r2SCAN meta-GGA run on Zr4AlC2 (space group Cmcm), (130) surface finished: E_vac − E_F = 3.74 eV
r²SCANh run on W2SrO6 (space group No. 12) (remark: without LO-TO splitting) finished: highest Γ-point phonon frequency = 794 1/cm
r2SCAN meta-GGA run on BaCuO2 (space group P4/mmm), (112) surface finished: surface energy = 0.66 J m-2
Meep, on r²SCAN run on Mn3NiP2 (space group Pmc21) finished: contrast for dense lines and spaces on the mask = 96.7 %, mask ΔBF between two pitches = 5.5 nm
r²SCAN+rVV10 run on CuRhBa2 (space group No. 194) finished: volume per atom = 34.5 Å³ per atom
Boltzmann equation in PET-OMat, on a structure that the potential relaxed and DFT didn't run on FeCuBi2O6 (space group No. 146), temperature: 300 finished: average fractional linewidth Γ/ω at T = 300 K from the phonon BTE with an ML potential = 4.74 %, relative coherence contribution to the lattice thermal conductivity at 300 K (BTE, machine-learned potential) = 15.51 %, τ_4ph⁻¹/τ_tot⁻¹ for heat-carrying phonons at T = 300 K (machine-learned potential, Boltzmann equation) = 6.3 %, mean free path above which phonons carry half of the heat at 300 K (Boltzmann transport, machine-learned potential) = 34.4 nm
r2SCAN meta-GGA run on GaHf3N (space group No. 63) finished: volume per atom = 16.3 Å³ per atom
HSE06 hybrid DFT run on mercury indium selenide (space group No. 82) finished: calculated E_g^dir = 1.45 eV, calculated fundamental gap including spin–orbit effects = 1.31 eV; vs observed: band gap 1.45 eV, band gap 1.58 eV (experimental column of Table 2)
Meep, on r²SCAN+U with the gap of HSE06 run on Cr2Al4Zn3O12 (space group No. 12) finished: extinction ratio of the wire-grid polariser at a wavelength of 193 nm = 4.8 dB, wire grid polarizer transmission (193 nm) = 71 %
r2SCAN meta-GGA run on dizinc titanate (space group No. 12) finished: heat of formation = -2.30 eV per atom; vs observed: Zn2TiO4 (Fd-3m): formation enthalpy -1650 kJ/mol, or -2.4426 eV/atom (298 K)
r2SCAN meta-GGA run on SnY3N (space group No. 221) finished: bulk modulus = 95 GPa
r2SCAN meta-GGA run on Cd3Zr5 (space group No. 123), (001) surface plane finished: surface energy = 1.33 J m-2
r2SCAN meta-GGA run on IrFe6Si (space group No. 123), (100) surface plane finished: surface energy = 2.23 J m-2
DFT (PBEsol) run on C15 V2Hf (space group No. 227) finished: heat of formation = 0.04 eV per atom
DFT (PBEsol) run on Sc2N (space group R-3m), (10-17) surface finished: E_vac − E_F = 3.08 eV
r2SCAN meta-GGA run on Sc2WC2 (space group C2/m) finished: volume per atom = 13.8 Å³ per atom
r2SCAN meta-GGA run on Ruddlesden-Popper ZrBa2O4 (space group No. 139) finished: pressure derivative of the average refractive index (dn/dP) = 2.03 10⁻³ per GPa, maximum stress-optic constant C = 5.16 per TPa, max. AOFM for longitudinal acoustic waves = 2.03 10⁻¹⁵ s³/kg, max. Brillouin FOM (n⁷p²/ρv) = 48.6 10⁻⁹ m² s/kg
r2SCAN meta-GGA run on Sc2SiSe (space group No. 63) finished: bulk modulus = 93 GPa
r2SCAN meta-GGA run on Al5Cu5Sc2 (space group No. 47) finished: calculated band-gap energy = 0.00 eV
rev-vdW-DF2 run on rhombohedral arsenic finished: volume per atom = 22.2 Å³ per atom; vs observed: volume 21.33 Å³/atom (78 K, diffraction)
r2SCAN meta-GGA run on Al5Sb3Te3 (space group No. 25) finished: r2SCAN Boltzmann-transport lattice thermal conductivity κ_l along the best-conducting direction at 300 K = 13.72 W/m-K
Boltzmann equation in r²SCAN run on Zr6CI12 (space group No. 148) finished: wave-like tunneling fraction of the lattice thermal conductivity at 300 K from the Boltzmann transport equation with r2SCAN = 12.33 %, lattice thermal conductivity anisotropy κ_max/κ_min at 300 K (r2SCAN) = 1.5, lattice thermal conductivity along the least conductive direction at 300 K (r2SCAN) = 0.37 W/m-K, mean phonon Γ/ω (r2SCAN, 300 K) = 1.8 %, lattice thermal conductivity (κ_xx + κ_yy + κ_zz)/3 at 300 K (r2SCAN, BTE) = 0.49 W/m-K
r2SCAN meta-GGA run on HfCoGe2 (space group P4/nmm) finished: elastic shear modulus = 76 GPa, Young's modulus E = 191 GPa
r²SCAN+U run on ytterbium orthochromite (space group No. 62) finished: mass per unit volume = 8.47 g/cm^3, formation energy ΔE_cp relative to the most competing phases = -32 meV atom⁻¹
r2SCAN meta-GGA run on CdHgO2 (space group No. 12) finished: bulk modulus = 57 GPa
r2SCAN meta-GGA run on CdAg2GeS4 (space group No. 33) finished: κ_ph,a (300 K, r2SCAN BTE) = 0.45 W/m-K, component of the lattice thermal conductivity tensor along b at 300 K (DFT-r2SCAN, BTE) = 0.49 W/m-K, c-axis lattice thermal conductivity at 300 K from the Boltzmann transport equation with r2SCAN = 0.53 W/m-K, Λ_50 at 300 K (phonon BTE, r2SCAN) = 26.9 nm, direction-averaged phonon thermal conductivity of the isotopically pure crystal at 300 K from the Boltzmann transport equation with r2SCAN = 0.49 W/m-K, relative weight of four-phonon processes in the scattering of heat-conducting phonons at 300 K (r2SCAN Boltzmann transport) = 26.2 %
r2SCAN meta-GGA run on Pb2UO2(PO4)2 (space group P-1) finished: volume per atom = 15.5 Å³ per atom; vs observed: volume 15.35 Å³/atom (diffraction)
r2SCAN meta-GGA run on TlPd5P (space group No. 123), (100) surface plane finished: surface energy = 1.34 J m-2
r2SCAN meta-GGA run on Al9Pt3Ca2 (space group No. 63) finished: heat of formation = -0.87 eV per atom
r²SCAN, for the best-conducting or the mean polarisation run on NiSbO4 (space group No. 65) finished: ħω_p of the lowest plasmon (most conductive polarisation or polarisation average) = 1.69 eV
r2SCAN meta-GGA run on BiO2 (space group C2/c) finished: bulk modulus = 79 GPa
r2SCAN meta-GGA run on Be4Te3Se (space group No. 115) finished: κ_ph,a (300 K, r2SCAN BTE) = 44.35 W/m-K, component of the lattice thermal conductivity tensor along b at 300 K (DFT-r2SCAN, BTE) = 44.35 W/m-K, c-axis lattice thermal conductivity at 300 K from the Boltzmann transport equation with r2SCAN = 30.46 W/m-K, Λ_50 at 300 K (phonon BTE, r2SCAN) = 119.9 nm, direction-averaged phonon thermal conductivity of the isotopically pure crystal at 300 K from the Boltzmann transport equation with r2SCAN = 54.80 W/m-K, relative weight of four-phonon processes in the scattering of heat-conducting phonons at 300 K (r2SCAN Boltzmann transport) = 6.3 %